Simulation summary

r²SCAN predicts that iridium substituting for tantalum (Ir_Ta) (3-fold site) in trigonal Ba5Ta4O15 [P-3m1, #164] (1-in-4 replacement) (remark: doubtful: differences from other cells or methods may come from unequal k-meshes, smearings or other settings) has a maximum site-projected spin moment of 0.829 Bohr magnetons. LDA predicts that tetragonal Rb2FeH4 [I4/mmm, #139] has a maximum site-projected spin moment of 1.977 Bohr magnetons. PBEsol predicts that monoclinic Sc2V2O7 [C2/m, #12] has a maximum site-projected spin moment of 0.770 Bohr magnetons. r²SCAN gives the (10-10) facet of trigonal BaCoO2 [P3121, #152] (t_film = 11.5 Å) (remark: doubtful: the cell isn't fully relaxed) a maximum site-projected spin moment of 2.455 Bohr magnetons. PBEsol gives CoPtF6 [R-3] a maximum site-projected spin moment of 2.586 Bohr magnetons. HSE06 gives the (100) facet of LuVO3 perovskite (t_film = 5.5 Å) (remark: doubtful: the result may have an error that comes from the set-up or the analysis) a maximum site-projected spin moment of 1.556 Bohr magnetons. Experimentally, FeF3 (Fd-3m) has an ordered moment of 3.32 μB (for Fe, by neutron scattering). r2SCAN+rVV10 predicts that tetragonal FeF3 [I41/amd, #141] has a maximum site-projected spin moment of 4.150 Bohr magnetons. HSE06 gives the (11-20) facet of rhombohedral La2ZnCrO6 [R-3, #148] (t_film = 5.5 Å) (remark: doubtful: the result may have an error that comes from the set-up or the analysis) a maximum site-projected spin moment of 1.689 Bohr magnetons. HSE06+D3(BJ) gives monoclinic Hf2ZrVSe8 [P2/m, #10] a maximum site-projected spin moment of 1.741 Bohr magnetons. HSE06 gives the (11-20) surface of InCdTiCl6 [P312] (6.6 Å film) a maximum site-projected spin moment of 0.832 Bohr magnetons. PBEsol predicts that the (001) surface of Gd2SCl4 [C2/c] (3.4 Å film) has a maximum site-projected spin moment of 6.883 Bohr magnetons. r2SCAN+rVV10 predicts that the (110) facet of elpasolite K2NaCrF6 (t_film = 5.8 Å) has a maximum site-projected spin moment of 2.499 Bohr magnetons.